Computed values

vdW-DF-cx run on NbS3 (P21/m) finished: average volume per atom = 18 Å3/atom
DFT-r2SCAN run on Cu3AlTe2I2 (P-4m2) finished: average volume per atom = 27 Å3/atom
DFT-r2SCAN run on Th4GeSi (I422) finished: average volume per atom = 28 Å3/atom
r2SCAN+rVV10 run on LaRhS3 (Pnma) finished: average volume per atom = 19 Å3/atom
DFT-HSE06 run on MgSi4C4 (P63/mmc) finished: average volume per atom = 11 Å3/atom
rev-vdW-DF2 run on GeN2S2O8F6 (P21/c) finished: average volume per atom = 13 Å3/atom
DFT-r2SCAN run on RaBa2SrCe4As8 (C2/m) finished: average volume per atom = 31 Å3/atom
DFT-HSE06 run on orthorhombic ZnSnN2 (Pna21) finished: average volume per atom = 13 Å3/atom
DFT-r2SCAN run on NiPdO2 (R-3m) finished: average volume per atom = 11 Å3/atom
r2SCAN+rVV10 run on MgBe2S3 (R3m) finished: average volume per atom = 16 Å3/atom
DFT-r2SCAN run on Zr2Ga (I4/mcm) finished: average volume per atom = 20 Å3/atom; vs experiment: volume 20.39 Å³/atom (diffraction)
DFT-HSE06 run on PbCm2S4 (I-42d) finished: average volume per atom = 23 Å3/atom